Computed values

[SevenNet-l3i5 (machine-learned potential)] BiGaO3 [#167]: volume = 12 A^3/atom
[DFT (PBE)] LiScBi2O7 [C2]: volume = 14 A^3/atom
[PET-OMat-S (machine-learned potential)] TiTaRuCo [#99]: volume = 15 A^3/atom
[rev-vdW-DF2] 2H-tungsten ditelluride: volume = 26 A^3/atom
[vdW-DF-cx] NaLiFe2F6 [Amm2], spins alternating (100) planes: volume = 11 A^3/atom
[PET-MAD-S 1.6 (machine-learned potential)] ordered Cs0.6Na0.4Cl [#123]: volume = 30 A^3/atom
[SevenNet-l3i5 (machine-learned potential)] BaMoS3 [#194], biaxial ε∥ = -1.6%, (11-20) plane: volume = 23 A^3/atom
[DFT (PBE)] monoclinic WO3 [P21/c], -1.6% biaxial strain in the (001) plane: volume = 13 A^3/atom [measured: unstrained WO3 (P21/c): volume = 13.24 Å³/atom (diffraction)]
[PET-OMAD-S+D3(BJ) (machine-learned potential)] ordered InSe0.75S0.25 [#164], P-3m1 chemical order, 17% hetero-pairs: volume = 27 A^3/atom
[SevenNet-l3i5+D3(BJ) (machine-learned potential)] In3GaAl2Sb6 [#8]: volume = 32 A^3/atom
[PET-OMat-S (machine-learned potential)] CoPt2Ni [#156], biaxial ε∥ = -3%, (0001) plane: volume = 13 A^3/atom
[DFT (PBE)] NbTi2TaSi4 [Pmmm], at 16 GPa: volume = 14 A^3/atom
[DFT (PBEsol)] zinc-blende CuCl [F-43m], started as zinc blende: volume = 19 A^3/atom [measured: volume = 19.90 Å³/atom (diffraction)]
[PET-MAD-S 1.6 (machine-learned potential)] Zr3Cu4Ge2 [#189]: volume = 16 A^3/atom
[MACE-MPA-0 (machine-learned potential)] NbW [#65]: volume = 17 A^3/atom
[DFT (PBE)] NiAs-type PtBi [P63/mmc]: volume = 24 A^3/atom [measured: volume = 22.13 Å³/atom (diffraction)]